DFT results

We ran r²SCAN on Mg4SnSiO8 (space group P3m1, #156) and found that its theoretical bandgap energy is 3.69 eV.

When TiRu2NbO8 (space group Cmmm) is calculated with GGA-PBEsol, the net spin moment is 0.15 μB/atom.

When wurtzite GaAs (space group P63mc) (+3.6% uniaxial strain along [0001]) is calculated with AM05, the elastic strain energy is 12.44 meV atom⁻¹ and the axial stress under uniaxial loading (tensile positive) is 4.532 GPa.

When a 2D form of PtZrSSe3 is calculated with GGA-PBEsol, the lattice parameter along the a axis is 3.680 Å, the lattice parameter b is 6.023 Å, the average distance from each atom to its closest neighbor is 2.503 Å, the thickness between the outermost atoms is 3.314 Å, the shortest Zr–neighbor distance in the first coordination shell is 2.491 Å and the longest Zr–X distance (X = first-shell neighbor) is 2.778 Å.

We ran GGA-PBE on PtSi4 (space group P4/nbm) (-3% uniaxial strain along [100]) and found that its V/N is 15.2 A^3/atom.

We ran CHGNet 0.3.0 (machine-learned potential) on CoCu (space group P-6m2, #187) (ε_biax = +0.8% in the (10-10) plane) and found that its V/N is 11.5 A^3/atom.

When LiNb2O5 (space group Cmmm) (+1.5% uniaxial strain along [010]) is calculated with r²SCAN, the V/N is 12.3 A^3/atom.

We ran PBE+U on Cr2MnF12 (space group I-42d, #122) and found that its V/N is 15.4 A^3/atom.

We ran rev-vdW-DF2 on WMoSe4 (space group P-3m1, #164) (P = 1.5 GPa) and found that its ΔV/V0 is -3.111 %.

When BaMgF2Cl2 (space group Cm) is calculated with r²SCAN, the electron effective mass is 0.95 m0.

We ran rev-vdW-DF2 on Li2MgTl (space group Fm-3m) and found that its theoretical bandgap energy is 0.00 eV.

In the lab, PbS (Fm-3m) shows a volume of 26.15 Å³/atom (diffraction). We ran r2SCAN+rVV10 on B1 PbS and found that its V/N is 26.3 A^3/atom.

As measured, MgO (periclase, Fm-3m) has a static permittivity of 9.8. When MgO (space group Pm-3n, #223) is calculated with LDA, the εs is 4.5.

When RePt3S6Se2 (space group P2/m, #10) is calculated with PBE+D3(BJ), the near-Fermi-level density of states (DOS, window half-width ≈ 0.4 eV) is 0.387 states/eV per atom, the spin polarization near the Fermi level is -1.21 % and the maximum spin magnetic moment on a single atom is 1.244 Bohr magnetons.

When NbSb2 (space group C2/m, #12) (ε_biax = +1.6% in the (010) plane) is calculated with MACE-MPA-0 (machine-learned potential), the elastic strain energy is 6.407 meV atom⁻¹ and the mean biaxial stress (tension positive) is 2.783 GPa.

We ran revPBE on Ga7P4As3 (space group Cm, #8) and found that its theoretical minimum vertical band gap is 1.366 eV.

We ran LDA on LiIrIn2 (space group Fm-3m, #225) and found that its K0 is 128 GPa.

We ran GGA-PBEsol on CoSb (space group P63/mmc, #194) (same cell size and shape as CoAs) and found that its net spin moment is 0.00 μB/atom.

When unstrained TlBr (CsCl type, Pm-3m) is measured, the band gap is 2.68 eV. When NaCl-type TlBr (uniaxial ε_[001] = +2.4%, ε⊥ = 0) is calculated with GGA-PBE, the theoretical bandgap energy is 2.37 eV.

We ran r²SCAN on In4SeS3 (space group P3m1, #156) and found that its directional harmonic mean hole mass ⟨1/mh*⟩⁻¹ is 0.290 m0.

When Y6ScAlN8 (space group C2/m, #12) is calculated with PET-MAD-S 1.6+D3(BJ) (machine-learned potential), the lowest optical phonon frequency at Γ (imaginary shown as negative) is -99.78 1/cm.

Measurements on TiC (Fm-3m) find a shear modulus of 182 GPa (cubic, polycrystal, 293 K), a Young's modulus of 460 GPa (293 K), a C11 of 500 GPa (NaCl structure) and a C12 of 113 GPa. When rock-salt TiC (space group Fm-3m, #225) is calculated with GGA-PBE, the near-Fermi-level density of states (DOS, window half-width ≈ 0.2 eV) is 0.150 states/eV per atom, the mean magnitude of the group velocity on the Fermi surface is 5.707 10⁵ m/s, the Hill-averaged shear modulus GH is 181.1 GPa, the Young's modulus E in the Hill approximation is 439.1 GPa, the elastic stiffness coefficient c11 is 519.9 GPa and the elastic stiffness coefficient c12 is 121.2 GPa.

When WC-type HfS (space group P-6m2) is calculated with LDA, the K0 is 182 GPa.

Experimentally, TiCu (P4/nmm) has a formation enthalpy of -22.2 kJ/mol (powder, calorimetry). When γ-TiCu (space group P4/nmm) is calculated with GGA-PBE, the formation enthalpy is -0.14 eV per atom.

When Bi2AlFeO6 (space group Cm, #8) (same cell size and shape as Bi2RuFeO6) is calculated with RPBE, the maximum spin magnetic moment on a single atom is 3.640 Bohr magnetons.

We ran LDA on InGaAl2N4 (space group I-4, #82) (uniaxial [100] strain of +1.2%) and found that its lowest optical phonon frequency at Γ (imaginary shown as negative) is 179.5 1/cm, its mean electronic dielectric constant ε∞ is 5.526 and its n_avg (long-wavelength limit, mean over directions) is 2.351.

As measured, unstrained KNbO3 (R3m) has a highest zone-centre phonon of 600 cm⁻¹ (A1(TO) frequency). When rhombohedral KNbO3 (space group R3m) (+1.6% biaxial strain in the (0001) plane, other dimensions held) is calculated with LDA (remark: without LO-TO splitting), the highest Γ-point phonon frequency is 542 1/cm.

We ran GGA-PBEsol on InAl3O6 (space group Cm, #8) (remark: doubtful: it includes the strain energy of another functional's geometry) and found that its formation enthalpy is -2.58 eV per atom.

When a 2D form of AsSbSTe2 is calculated with PW91, the electron affinity is 4.19 eV.

When CdS (F-43m) is measured, the volume is 24.81 Å³/atom (diffraction). We ran r²SCAN on CdS (space group P63mc, #186) and found that its V/N is 25.4 A^3/atom.

Experimentally, unstrained TiO2 (rutile, P42/mnm) has a highest zone-centre phonon of 826 cm⁻¹ (Raman-active B2g mode). When rutile (TiO2) (-3% (001) biaxial strain, out-of-plane dimension fixed) is calculated with GGA-PBEsol (remark: without LO-TO splitting), the highest Γ-point phonon frequency is 874 1/cm.

When Mg4SnGeSi2N8 (space group P1) (+1% uniaxial strain along [001]) is calculated with GGA-PBEsol, the electron effective mass is 0.29 m0.